| Compound | Space group | Case | lab value | Theory | Theoretical band-gap energy [eV] |
|---|---|---|---|---|---|
| calcium tungsten oxide | P2/c | - | - | evGW0@PBEsol | 5.80 |
| SnTe | R-3m | on the lattice of PtTe | unstrained SnTe (rock salt, Fm-3m): band gap 0.18 eV | r2SCAN+rVV10 | 0.00 |
| Sb2S2Te | C2/m | - | - | DD-RSH-CAM | 1.17 |
| hafnium zirconium arsenide HfZr5As8 | I-4 | - | - | hybrid DFT (HSE06) | 0.00 |
| Pb2Sn2HgS5 | Cm | - | - | r2SCANh | 1.16 |
| Sn-Cu compound SnCu | R-3m | - | - | DFT (LDA) | 0.00 |
| HgZn4S5 | I-4m2 | - | - | hybrid DFT (HSE06) | 2.32 |
| NaGeP | P3m1 | - | - | hybrid DFT (HSE06) | 1.15 |